Calculated properties

Within optPBE-vdW, YRu₂In₂C (#123) is found to have a mean density of states in a window of roughly ±0.2 eV centred on EF of 0.564 states/eV per atom.

La₄NiIn₃ (#25) was studied in MACE-MPA-0 (machine-learned potential), where its volume equals 30.5 Å³ per atom.

Er2SbSe (R-3m) was studied in GGA-PBEsol, where its E_f equals -1.58 eV per atom.

Experimentally, CdGa2O4 (Fd-3m) has a band gap of 3.5 eV (powder, diffuse reflectance). Within HSE03, spinel CdGa2O4 (Fd-3m) is found to have a theoretical direct band gap of 3.269 eV.

Pd2GeSi (Fm-3m) was studied in MACE-MPA-0 (machine-learned potential) (remark: without LO-TO splitting), where its highest-frequency Γ mode without LO–TO splitting equals 169 cm⁻¹.

Ti₄Si₃Ge (#12) was studied in optB86b-vdW (remark: doubtful: it includes the strain energy of another functional's geometry), where its E_f equals -0.53 eV per atom.

Within HSE03, MnFe₇ (#225) is found to have a mean density of states in a window of roughly ±0.2 eV centred on EF of 0.537 states/eV per atom, a spin polarization near EF of -51.51 % and a largest local spin magnetic moment μ_spin of 3.960 Bohr magnetons.

Experimentally, Ta2Si (I4/mcm) has a band gap of 0 eV (metallic, no gap). Ta₂Si (#140) was studied in r²SCAN, where its theoretical band gap equals 0.00 eV.

PtNbSe₄ (#10) was studied in r²SCAN+D3(BJ), where its lowest ω_opt(Γ) (< 0 if imaginary) equals -115.8 cm⁻¹.

Within MS0, RbLiZnS2 (C2/c) (remark: doubtful: it includes the strain energy of another functional's geometry) is found to have an E_f of -1.20 eV per atom.

Within rVV10, Sc₂SeTe₂ (#166) is found to have a volume of 28.0 Å³ per atom.

Within r²SCAN, ZrV₂C₂ (#166) is found to have a volumetric mass density of 6.104 g cm⁻³, a mean nearest-neighbour distance of 2.089 Å, a unit-cell parameter a of 3.063 Å, a cell length c of 21.80 Å and an average Zr-site bond length (6 nearest neighbors) of 2.327 Å.

Within GGA-PBEsol, La₆As₂Se₃S (#5) is found to have an E_f of -1.93 eV per atom.

CsRb₂MgBr₅ (#71) was studied in r²SCAN+D3(BJ), where its lowest ω_opt(Γ) (< 0 if imaginary) equals 40.60 cm⁻¹, its average electronic part of the relative permittivity equals 2.693 and its direction-averaged n(0) equals 1.641.

GaBr₂I (#194) ((112̄0) biaxial strain, ε∥ = -1.5%, ε⊥ = 0) was studied in GGA-PBEsol, where its theoretical direct band gap equals 1.014 eV.

Within DFT-LDA, Ti₂Ag (#139) (uniaxial strain ε = -2% along [100]) (remark: without LO-TO splitting) is found to have a highest-frequency Γ mode without LO–TO splitting of 292 cm⁻¹.

Cr₃Mo₂WB₆ (#5) was studied in GGA-PBEsol, where its theoretical band gap equals 0.00 eV.

Within r²SCAN, SnGe (#51) is found to have a longest Sn–X distance (X = first-shell neighbor) of 2.784 Å.

CaInSe₂ (#123) was studied in SG4, where its volume equals 25.0 Å³ per atom.

Within HSE, BaAgN₂ (#123) (remark: doubtful: it includes the strain energy of another functional's geometry) is found to have an E_f of 0.98 eV per atom.

Sb2S2Se (R3m) was studied in rev-vdW-DF2 (remark: without LO-TO splitting), where its highest-frequency Γ mode without LO–TO splitting equals 257 cm⁻¹.

Within HSE, AlPO₄ (#4) is found to have a shortest Al–neighbor distance in the first coordination shell of 1.725 Å and a longest Al–X distance (X = first-shell neighbor) of 1.737 Å.

Within GGA-PBEsol, Rb₂TeO₂F₄ (#87) (uniaxial strain ε = -2.4% along [001]) is found to have a strain energy per atom of 0.645 meV atom⁻¹ and a σ (uniaxial, tension positive) of -0.435 GPa.

SnGe₅ (#115) was studied in r²SCAN, where its volume equals 24.8 Å³ per atom.